At the r2SCAN linear response, Monte Carlo level, L10 CoPt (P4/mmm, #123) (transition: Curie) shows a TC (linear response) of 1025 K. When CoPt (phase not stated) is measured, the Curie temperature is 753 K.

According to r2SCAN linear response, Monte Carlo, cobalt manganese germanide (Co₂MnGe) (Fm3̄m, #225) (transition: Curie) has a TC (linear response) of 1090 K. In the lab, Co2MnGe (Fm-3m) shows a Curie temperature of 905 K.

According to r2SCAN linear response, Monte Carlo, L10 FePt (transition: Curie) has a TC (linear response) of 893 K. As measured, it has a Curie temperature of 750 K.

According to r2SCAN linear response, Monte Carlo, manganese cobalt germanide (Mn₃Co₄Ge) (I4/mmm, #139) (transition: Curie) has a TC (linear response) of 888 K.